Calculated properties

[rev-vdW-DF2] NbTe2 (P-6m2, hexagonal): ρ_calc = 7.31 g cm⁻³, decomposition energy (negative if stable) = 21 meV per atom, Fermi-level density of states = 0.95 per eV per atom [lab value: NbTe2 (C2/m): density = 7.62 g/cm³]
[DFT-HSE06] KZnPO4 (P2_1, monoclinic): theoretical minimum direct band gap = 5.63 eV
[the study of adsorption in BEEF-vdW (on RPBE's structures)] CaNbN2 (I41/amd), (001) surface, slab: large: BEEF-vdW ensemble uncertainty in the O adsorption energy = 0.26 eV
[the study of adsorption in BEEF-vdW (on RPBE's structures)] C54-TiSi2(111) surface: BEEF-vdW ensemble uncertainty in the H adsorption energy = 0.06 eV, BEEF-vdW ensemble spread in ΔE_ads(CO) = 0.13 eV, σ_BEEF-vdW(ΔE_ads(H) − ΔE_ads(CO)) = 0.10 eV
[r²SCAN+U] CaCo3V4O12 (P1, triclinic): ρ_calc = 5.11 g cm⁻³, decomposition energy (negative if stable) = 57 meV per atom
[r²SCAN+U] La4MgMo2O12 (P-1): shear modulus μ = 53 GPa, E-modulus = 137 GPa
[DFT-r2SCAN] NdNi2Ge2 (I4/mmm, tetragonal): ρ_calc = 8.11 g cm⁻³, decomposition energy (negative if stable) = -47 meV per atom, Fermi-level density of states = 0.66 per eV per atom
[DFT-HSE06] Sr2ZnS3 (Pnma, orthorhombic): theoretical band-gap energy = 3.34 eV
[r²SCAN+rVV10] LuMgCuAs2 (P3m1): mean atomic volume = 19.6 Å3/atom
[DFT-PBEsol] Ti5Si3 (I4/mcm, tetragonal): total magnetic moment per atom = 0.00 Bohr magnetons per atom
[DFT-r2SCAN] LiNi4O5(31-2) surface (C2/m, monoclinic): work function Φ = 4.64 eV
[r²SCAN+rVV10] KZnP (P63/mmc): ρ_calc = 3.16 g cm⁻³, decomposition energy (negative if stable) = -103 meV per atom, cohesive energy = 2.64 eV per atom
[DFT-r2SCAN] LiAu2Si (Pnma, orthorhombic): ρ_calc = 10.38 g cm⁻³, decomposition energy (negative if stable) = 24 meV per atom, cohesive energy = 3.57 eV per atom, Fermi-level density of states = 0.22 per eV per atom
[DD-r²SCANH with spin-orbit coupling] cubic SrTiO3 (Pm-3m): bandgap difference (lowest direct − fundamental, DD-r2SCANH) = 0.35 eV
[r²SCAN+rVV10] Y4Mg3Co2 (P2/m, monoclinic): mean atomic volume = 24.0 Å3/atom
[r²SCAN+U] TbVO3 (Pnma): mean atomic volume = 11.3 Å3/atom
[a fit to the RPA's screening (on r²SCAN's bands)] Li3Zn(CO3)(PO4) (P2_1, monoclinic): inverse screening radius = 1.42 Å⁻¹
[r²SCAN+U] NaGdMgWO6 (P21): bulk modulus B = 139 GPa
[DFT-r2SCAN] YMoN3 (Pna2_1, orthorhombic): bulk modulus B = 168 GPa
[DFT-r2SCAN] ZnSiAsP (Cc), (20-1) surface: surface formation energy = 0.87 J/m^2
[GW (G₀W₀@r²SCAN)] Ga2SnTe (I-42d, tetragonal), start: r²SCAN: theoretical band-gap energy = 0.63 eV
[the study of a defect (r²SCAN+rVV10, against HSE06's band edges, with one trapped carrier's self-interaction removed)] Mg4CdTe5 (P3m1, trigonal), P_Te center: defect formation energy (DFE) with E_F at the center of the band gap, under defect-favoring growth conditions = 0.60 eV
[r²SCAN+rVV10] UAs2 (P4/nmm, tetragonal): mean atomic volume = 21.6 Å3/atom [lab value: volume = 21.15 Å³/atom (diffraction)]
[DFT-HSE06] Zn2SiO4-III: HSE06 bulk modulus = 91 GPa, modulus of rigidity from HSE06 = 41 GPa, elastic modulus E at the HSE06 level = 106 GPa